{"formula": "Sc2Ni2In", "sg": "P4/mbm", "xc": "PBEsol", "B_0 [GPa]": 110}
{"formula": "tetragonal Sc₄Ag₃Zn", "sg": "P4/mmm", "xc": "r2SCAN", "density ρ [g/cm3]": 6.04, "E_hull (compound itself excluded from the hull) [meV/atom]": 0, "atomisation energy per atom [eV per atom]": 3.58, "electronic density of states at the Fermi level N(E_F) [per eV per atom]": 0.66}
{"formula": "Mg2MnF6", "sg": "P-31m", "xc": "r2SCAN+rVV10", "B_0 [GPa]": 99}
{"formula": "monoclinic HfSe₂Br₂", "sg": "C2/m", "xc": "r2SCAN+rVV10", "average volume per atom [Å³/atom]": 27.1}
{"formula": "Re3Ni", "sg": "P63/mmc", "xc": "r2SCAN+rVV10", "total magnetic moment per atom [μB per atom]": 0.00}
{"formula": "tetragonal HfMn₂Ga₅", "sg": "I4/mmm", "xc": "r2SCAN", "remark": "the magnetic order is undecided", "total magnetic moment per atom [μB per atom]": 0.76}
{"formula": "monoclinic Ni₃Te₄", "sg": "C2/m", "xc": "r2SCAN+rVV10", "total magnetic moment per atom [μB per atom]": 0.00}
{"formula": "orthorhombic CuNi₃O₆", "sg": "Cmmm", "case": "neutral oxygen-site vacancy (VO)", "xc": "r2SCAN", "ΔM_tot per vacancy [μB]": -2.1}
{"formula": "tetragonal Zr₃SiO₈", "sg": "I4̄2m", "xc": "r2SCAN", "formation energy from the elements [eV per atom]": -3.54}
{"formula": "(0 0 1) orthorhombic Ca₃Ag₃In₈ surface", "sg": "Immm", "xc": "r2SCAN", "work function [eV]": 3.38}
{"formula": "Y2CuSb4", "sg": "P-4m2", "xc": "r2SCAN", "B_0 [GPa]": 72}
{"formula": "(1 1 1) cubic Cr₄Al₁₃Si₄ surface", "sg": "F4̄3m", "xc": "r2SCAN", "surface energy γ [J m-2]": 1.48}
{"formula": "tetragonal Ra₃SrTi₄O₁₂", "sg": "I4mm", "xc": "r2SCAN+rVV10", "average volume per atom [Å³/atom]": 13.2}
{"formula": "As2Se2S", "sg": "Pnma", "xc": "G0W0 from r2SCAN", "calculated E_g^QP (G₀W₀) [eV]": 1.09, "measured": "As2Se2S (amorphous): optical gap = 1.62 eV (298 K, glass; edge at 15% transmission, 0.178 cm thick (absorption about 8 cm-1), optical transmission)"}
{"formula": "cubic LiRh₂Sb", "sg": "Fm3̄m", "xc": "r2SCAN+rVV10", "formation energy from the elements [eV per atom]": -0.61}
{"formula": "Ir2Al3", "sg": "Immm", "case": "(013) surface", "xc": "r2SCAN", "work function [eV]": 4.44}
{"formula": "orthorhombic MgGa₂SiN₄", "sg": "Pmn2₁", "xc": "r2SCAN", "interband spacing to the next-higher band at the electron band edge [eV]": 2.14, "smallest separation ΔE_min to the next band for near-edge hole states [eV]": 0.02, "smallest principal effective mass of holes [mₑ]": 0.97, "largest principal effective mass of holes [mₑ]": 2.06, "splitting between the spin-up and spin-down valence band maxima [eV]": 0.00, "VB1–VB2 splitting at the VBM [eV]": 0.24}
{"formula": "(1 1 0) GaSb surface", "xc": "the study of adsorption in HSE06+D4 (starting from r2SCAN+rVV10's structures)", "ΔE_ads of O (HSE06-D4) [eV]": 1.03, "ΔE_ads of S (HSE06-D4) [eV]": -0.32, "oxygen adsorption energy minus sulfur adsorption energy using HSE06 with the D4 dispersion correction [eV]": 1.356}
{"formula": "cubic U₃Fe₆Ge₂", "sg": "Im3̄m", "xc": "r2SCAN", "formation energy from the elements [eV per atom]": -0.15}
{"formula": "tetragonal Mg₂RhAg", "sg": "P4/mmm", "xc": "r2SCAN", "total magnetic moment per atom [μB per atom]": 0.00}
{"formula": "V3GeN", "sg": "Cmcm", "xc": "r2SCAN", "formation energy from the elements [eV per atom]": -0.80}
{"formula": "ZnC4H2O4·2H2O", "sg": "Cc", "xc": "r2SCAN+rVV10", "G-modulus [GPa]": 14, "tensile modulus [GPa]": 36}
{"formula": "orthorhombic MgGa₂GeN₄", "sg": "Pmn2₁", "xc": "derived from a search for surface states (r2SCAN)", "fraction of the bulk semilocal band gap retained at the surface [%]": 89}
{"formula": "(1 1 0) tetragonal ZnAl₂GeN₄ surface", "sg": "I4̄2m", "xc": "DD-RSH-CAM, as a correction to r2SCAN+rVV10", "ionisation energy (DD-RSH-CAM) [eV]": 7.29, "electron affinity χ calculated with DD-RSH-CAM [eV]": 2.37}
{"formula": "K4OsO4", "sg": "C2/m", "xc": "r2SCAN", "total magnetic moment per atom [μB per atom]": 0.00}
{"formula": "BaAgPb4", "sg": "Cmcm", "xc": "r2SCAN", "total magnetic moment per atom [μB per atom]": 0.00}
{"formula": "monoclinic Cu₂MgSiTeSe₃", "sg": "Cm", "xc": "r2SCAN+rVV10", "density ρ [g/cm3]": 4.91, "E_hull (compound itself excluded from the hull) [meV/atom]": 56, "atomisation energy per atom [eV per atom]": 3.72}
{"formula": "tetragonal Nb₅S₄", "sg": "I4/m", "xc": "r2SCAN+rVV10", "G-modulus [GPa]": 66, "tensile modulus [GPa]": 173}
{"formula": "tetragonal PtSi", "sg": "P4/nmm", "xc": "r2SCAN", "formation energy from the elements [eV per atom]": -0.62, "measured": "PtSi (Pnma): formation enthalpy = -120 kJ/mol, or -0.62 eV/atom (298.15 K)"}
{"formula": "RbKTeO4", "sg": "Ama2", "xc": "HSE06", "calculated E_g (direct) [eV]": 4.72, "calculated E_g (with SOC) [eV]": 4.70}
{"formula": "monoclinic SmCrO₄Cl", "sg": "C2/m", "xc": "r2SCAN+rVV10", "formation energy from the elements [eV per atom]": -2.58}
{"formula": "orthorhombic BiVO₄", "xc": "G0W0 with spin-orbit coupling", "calculated E_g [eV]": 3.87}